Calculated properties

GGA-PBEsol gives β-Sn3N4 a shear modulus (VRH average) of 31.35 GPa, a VRH-averaged elastic modulus E of 86.22 GPa, an elastic stiffness coefficient c11 of 142.8 GPa, an elastic stiffness coefficient c12 of 108.8 GPa, an elastic stiffness coefficient c13 of 71.45 GPa and an elastic stiffness coefficient c33 of 257.6 GPa. As measured, Sn3N4 (γ, spinel, Fd-3m) has a shear modulus of 64 GPa (nanoindentation).
r²SCAN gives wurtzite GaSb (P63mc, #186) a mean atomic volume of 28.7 Å³ per atom.
PW91 predicts that FeCoPtNi (Pmmm, #47) (-0.8% biaxial strain in the (001) plane) has a mean atomic volume of 12.4 Å³ per atom.
GW (G0W0@PBE) predicts that ordered In0.5Al0.5N (P3m1, #156) has a theoretical band gap of 1.90 eV. Experiment gives In0.5Al0.5N (alloy, wurtzite, P63mc) an optical gap of 2.56 eV (film, sputtered on sapphire, degenerate n-type 10^20-10^21 cm-3, Burstein-Moss shifted).
GGA-PBEsol gives IrNi3GeSi3 (Pm, #6) an enthalpy of formation of -0.55 eV atom⁻¹.
rSCAN predicts that BaSr2Ti2SnO9 (P3m1) (+3% biaxial strain in the (11-20) plane, other dimensions held) has an electron effective mass of 1.64 m_0.
r²SCAN gives CaSnCdO3 (P4mm, #99) (remark: doubtful: it includes the strain energy of another functional's geometry) an enthalpy of formation of -1.70 eV atom⁻¹.
GGA-PBEsol predicts that ordered CsGeCl1.5Br1.5 (Cm, #8) (+1.2% biaxial strain in the (001) plane) has a hole eff. mass (directional harmonic avg.) of 0.041 m_0.
GGA-PBE predicts that YbMg2Bi2 (P-3m1, #164) has a cell parameter a of 4.768 Å, a c-axis length of 7.652 Å, a volumetric mass density of 7.049 g/cc, a mean distance to the closest neighbouring atom of 3.012 Å, a shortest Bi–neighbor distance in the first coordination shell of 2.943 Å and a maximum first-shell bond length around bismuth of 3.292 Å. Experimentally, it has a = 4.726, c = 7.645 Å (trigonal CaAl2Si2-type, 300 K, powder XRD).
SCAN predicts that Al3B3N5As (P3m1) (remark: doubtful: the cells may differ in a second way, such as a distortion that only some of them made, so their differences needn't come from the stated change) has a theoretical band gap of 0.00 eV.
GGA-PBEsol gives Al an elastic stiffness coefficient c44 of 39.72 GPa. In experiments on it, the C44 is 28 GPa (fcc, single crystal, 300 K, literature measurements).
GGA-PBE predicts that PbCdH4 (P4/mmm, #123) (at 6 GPa) has a DOS within ~0.2 eV of EF of 0.086 states/eV per atom.
HSE06 predicts that pyrochlore La2Ti2O7 (+1% biaxial strain in the (001) plane) has a theoretical band gap of 4.36 eV. Experiment gives unstrained La2Ti2O7 (monoclinic perovskite, P21) a band gap of 3.8 eV.
PET-OMAD-S+D3(BJ) (machine-learned potential) predicts that HfSnS4 (P-3m1, #164) (+0.8% uniaxial strain along [11-20]) has a mean atomic volume of 20.8 Å³ per atom.
PBE+U predicts that BaCaFe4O7 (Cc, #9) has a total magnetic moment per atom of 0.00 μ_B/atom.
GGA-PBEsol gives a sheet of ordered Hf0.5Zr0.5SSe a theoretical band gap of 0.51 eV.
GGA-PBEsol gives ScInN2 (P4/mmm) a bulk elastic modulus of 194 GPa.
r²SCAN gives ordered CuIn0.5Al0.5O2 (Imm2, #44) (-0.5% biaxial strain in the (100) plane) a theoretical direct band gap of 1.339 eV.
PBE+D3(BJ) gives ordered W0.75Mo0.25S2 (Pmm2, #25) (-1.5% biaxial strain in the (010) plane, other dimensions held) a mean distance to the closest neighbouring atom of 2.395 Å, a shortest W–neighbor distance in the first coordination shell of 2.391 Å and a maximum first-shell bond length around tungsten of 2.398 Å.
GGA-PBE gives NbN (P63mc) a mean atomic volume of 13.2 Å³ per atom. Measurements on NbN (Fm-3m) find a volume of 10.52 Å³/atom (diffraction).
LDA predicts that SnBiSbS4 (R3m) (remark: doubtful: it relaxed to a cell whose proportions differ from the given one's by over 8%) has an enthalpy of formation of -0.19 eV atom⁻¹.
LDA predicts that ordered GeS0.5Se0.5 (Amm2, #38) has a minimum optical phonon frequency ω_min at the Γ point (imaginary modes negative) of -127.7 cm⁻¹.
GGA-PBE predicts that SnSi2 (I4/mmm, #139) (remark: doubtful: it includes the strain energy of another functional's geometry) has a structural energy difference relative to the I41/amd form of 106.3 meV/atom.
GGA-PBE predicts that ScTaO4 (P-4m2, #115) (remark: doubtful) has an electron effective mass of 0.69 m_0.